Computed values

PrPtPdAl (space group P6_3mc, hexagonal) by PBEsol+DMFT (remark: 4f levels left out) -> theoretical E_g 0.00 eV
Ta4AuC2As (space group P-6m2, hexagonal) by LDA (VWN) -> theoretical E_g 0.00 eV
MgCrH6 (space group R-3) by r²SCAN (remark: doubtful: it includes the strain energy of another functional's geometry) -> formation enthalpy 0.25 eV atom⁻¹
bismuth tungstate (Bi2WO6) (space group C2/m, monoclinic), -4.5% uniaxial strain along [010], other dimensions held by GGA-PBEsol (remark: doubtful) -> direction-averaged hole mass m_h (harmonic mean) 2.616 m₀
W3VS8 (space group P-6m2, hexagonal) by rev-vdW-DF2 -> formation enthalpy -0.99 eV atom⁻¹
Cu4HfGeO8 (space group C2/m, monoclinic) by r²SCAN -> formation enthalpy -1.53 eV atom⁻¹
alpha-TiCr2, +1.2% uniaxial strain along [111] by r²SCAN -> a 6.818 Å, ρ_calc 6.367 g/cc, average nearest-neighbor distance 2.540 Å, min. Cr–1NN distance 2.398 Å, maximum distance from Cr to its first-shell neighbors 2.423 Å, avg. transverse strain ε_T -0.384 %; vs experiment: unstrained TiCr2 (α, C15, MgCu2 type, Fd-3m): a = 6.957 Å
hexagonal zinc telluride (space group P6_3mc, hexagonal), +2% uniaxial strain along [11-20] by HSE12s -> theoretical minimum direct energy gap 2.236 eV, direction-averaged hole mass m_h (harmonic mean) 0.328 m₀; vs experiment: ZnTe (P63mc): band gap = 2.3 eV (nanostructure, micro-photoluminescence of single nanowires at room temperature); unstrained ZnTe (F-43m): hole mass = 0.6 m_e (300 K)